First-principles data

## monoclinic PtNiSb<sub>4</sub>(110) surface [#10], 9.5 Å film
r2SCAN+rVV10 results
computed energy gap: 0.00 eV

## tetragonal Er<sub>2</sub>RuAu<sub>3</sub>Sn<sub>2</sub> [#115]
HSE results
computed energy gap: 0.00 eV

## GaAl4P4As [Cm], (010) surface, 3.9 Å film
TM results
computed energy gap: 2.22 eV

## SnCdHg2S4 [I-4]
SCAN results
computed energy gap: 1.02 eV

## rhombohedral ScCrAs<sub>2</sub>(11-20) surface [#166], 5.6 Å film
HSE results
computed energy gap: 0.00 eV

## CaLa2P [R-3m], (11-20) surface, 4.0 Å film
HISS+SOC results
computed energy gap: 0.00 eV

## tetragonal BaScP(100) surface [#129], 10.5 Å film
HSE results
computed energy gap: 0.00 eV

## rhombohedral MgPb<sub>2</sub>Sn<sub>2</sub>S<sub>5</sub>(11-20) surface [#160], 8.0 Å film
mBEEF results
computed energy gap: 1.86 eV

## monoclinic PtPdSeS<sub>3</sub> [#8]
PBEsol+DMFT results
computed energy gap: 0.44 eV

## tetragonal HfPdCu(100) surface [#107], 8.4 Å film
HSE results
computed energy gap: 0.00 eV

## orthorhombic BeGeP<sub>2</sub> [#43]
GW (G₀W₀@r2SCAN) results
computed energy gap: 1.77 eV

## hexagonal Ca<sub>3</sub>AuSn<sub>3</sub>Ge<sub>2</sub>(10-10) surface [#189], 19.6 Å film
HISS results
computed energy gap: 0.00 eV

## tetragonal Li<sub>2</sub>O(001) surface [#136], 9.2 Å film
r²SCAN results
computed energy gap: 3.59 eV
experiment: bulk Li2O (Fm-3m): band gap 8.0 eV (single crystal)

## NdRh₂Ge₂ [I4/mmm, no. 139]
HSE results
computed energy gap: 0.00 eV

## CrFeCo2 [I-4m2], (100) surface, 3.5 Å film
HSEsol results
computed energy gap: 0.00 eV

## tetragonal K<sub>4</sub>H<sub>3</sub>F(100) surface [#139], 5.5 Å film
HSE results
computed energy gap: 3.85 eV

## monoclinic Li<sub>10</sub>ZnAgCu<sub>2</sub> [#5]
HSE results
computed energy gap: 0.00 eV

## tetragonal CeRuSiH [#129]
HSE results
computed energy gap: 0.00 eV
experiment: band gap 0 eV (a metal, no gap)

## K₂SeSO₈ [P1, no. 1]
HSE results
remark: doubtful: it relaxed to a cell whose proportions differ from the given one's by over 8%
computed energy gap: 5.95 eV

## trigonal MoCrC(11-20) surface [#156], 7.3 Å film
HSE results
computed energy gap: 0.00 eV

## trigonal SnBr<sub>2</sub> [#164]
HSEsol results
computed energy gap: 2.49 eV
experiment: SnBr2 (Pnma): band gap 3.4 eV (powder, 300 K, diffuse reflectance)

## tetragonal In<sub>4</sub>AlP<sub>4</sub>As(100) surface [#119], 8.3 Å film
HSE results
computed energy gap: 1.76 eV

## orthorhombic Zr<sub>3</sub>Ti<sub>2</sub>NbSn<sub>2</sub>Pb [#38]
HSE results
computed energy gap: 0.00 eV

## tetragonal CsNa<sub>2</sub>CuS<sub>2</sub>(100) surface [#139], 4.9 Å film
HSE results
computed energy gap: 2.44 eV